Computed values

At the SCAN level, LaRbSe2 in R-3m shows an average volume per atom of 34 Å³/atom. Experimentally, it has a volume of 33.60 Å³/atom (153 K, diffraction). According to SevenNet-0+D3(BJ) (machine-learned potential), PbP2O6F2 in P-3 (remark: doubtful: it relaxed to a cell whose proportions differ from the given one's by over 8%; without LO-TO splitting) has an ω_max(Γ) of 979 cm⁻¹. At the DFT-r2SCAN level, corundum-type diindium trisulfide shows a harmonic average of the effective mass of holes over crystal directions of 0.720 mₑ. At the DFT-PBEsol level, Nb3CoNi2Si3 in P3m1 shows an electronic density of states near the Fermi level (within about 0.2 eV) of 0.482 states/eV per atom. At the DFT (LDA) level, RuHfBr6 in P-31m shows a G_VRH of 11.84 GPa, an E_Hill of 29.94 GPa, an elastic modulus C11 of 32.71 GPa, an elastic modulus C12 of 9.69 GPa and an elastic modulus C13 of 11.69 GPa. According to MN12-SX, Te4As3PSe2 in Cm has a calculated direct gap Eg,dir of 0.757 eV. According to r2SCAN+D3(BJ), F in I4/m has a lattice constant a of 8.849 angstrom, a cell length c of 2.949 angstrom, a calculated density of 2.186 g/cm3, an average nearest-neighbor distance ⟨dNN⟩ of 1.415 angstrom, a smallest first-neighbour distance of fluorine of 1.415 angstrom and a first-shell F bond distance (max.) of 1.415 angstrom. In the lab, F2 (solid) shows a density of 1.9 g/cm³. At the WC level, ZrTaAu8 in Cmmm (remark: doubtful: it includes the strain energy of another functional's geometry) shows a formation energy of -0.1 eV/atom.